First-principles data

At the DFT-r2SCAN level, Li2CaZrSe4 (C2) shows an electronic dielectric permittivity ε_el (r2SCAN meta-GGA) of 6.72.

At the DFT-r2SCAN level, Zr6AuBi (Pm-3) shows a density of 9.03 g/cm3, an energy above the convex hull of competing phases of 18 meV/atom, a cohesive energy of 5.31 eV/atom and a DOS at E_F of 0.62 per eV per atom.

According to DFT-r2SCAN, Ca3Zr2TiO9 (Pnma) has a density of 4.44 g/cm3, an energy above the convex hull of competing phases of 15 meV/atom and a cohesive energy of 6.72 eV/atom.

According to r2SCAN+U, ilmenite-type manganese(II) titanate has an atomic volume of 10.9 Å^3/atom. As measured, it has a volume of 10.89 Å³/atom (diffraction).